Calculated properties

Within PBEsol+SOC, NiFe (I4₁/amd, no. 141) is found to have a net moment of 1.7 μB per atom. In the lab, NiFe (alloy, Fm-3m) shows a saturation moment per atom of 1.64 μB (magnetic induction).
Within hybrid DFT (HSE06), a (10-10) film of Nb2RuAl3 (about 13 Å thick (on the ordered crystal's own axes), with Ti for the outermost Al) is found to have a density of states within about 0.2 eV of the Fermi level of 0.496 states/eV per atom.
Neutral antisite copper on the cobalt sublattice (Cu(Co)) in TaCo₄Cu (F-43m, no. 216) (24-atom supercell) was studied in DFT (r2SCAN), where its density of states within about 0.4 eV of the Fermi level equals 0.871 states/eV per atom, its spin polarisation near the Fermi level equals -47.07 %, its net spin moment of the cell equals 20.56 μB and its largest spin moment on one atom equals 1.671 μB.
Within rVV10, a niobium-for-tungsten substitution (Nb(W)) in WSnS₄ (Cm, no. 8) (site fraction 1/6) is found to have a density of states within about 0.4 eV of the Fermi level of 0.410 states/eV per atom.
Within PBEsol+DMFT, Heusler MnCo₂Sn is found to have a largest lasting moment of a d shell in the paramagnet of 3.516 μB and a largest instantaneous moment of a d shell of 3.672 μB.
KNiAu₃C₆N₆ (P312, no. 149) was studied in DFT (PBEsol) (remark: doubtful: it relaxed to a cell whose proportions differ from the given one's by over 8%), where its largest spin moment on one atom equals 1.569 μB.
Within DFT (r2SCAN), Sr₂ScZrO₆ (P2₁/c, no. 14) is found to have a lattice constant a of 5.784 Å, a lattice constant b of 5.824 Å and a lattice constant c of 10.02 Å.
Rh7Pt5 (C2/m) was studied in DFT (LDA) (remark: doubtful: it includes the strain energy of another functional's geometry), where its energy of formation equals 0.0 eV per atom.
Within BEEF-vdW, a (100) slab of Cr₄Ru (approximately 10 Å thick, {210} in cubic notation, with tantalum replacing the outermost chromium) (remark: doubtful) is found to have a net moment of 0.1 μB per atom.
Within rev-vdW-DF2, Pt₃Cu₄ (R3, no. 146) is found to have an energy of formation of -0.1 eV per atom.
Within DFT (PBEsol), O substituting for N (site 2 of 3) in Ti3VCN3 (R3m) (1 in 12) is found to have a substitution energy of -1.8 eV.
Si substituting for C (site 1 of 2) in Zr5C4O (C2/m) (1 in 12) was studied in DFT (PBEsol), where its density of states within about 0.4 eV of the Fermi level equals 0.289 states/eV per atom.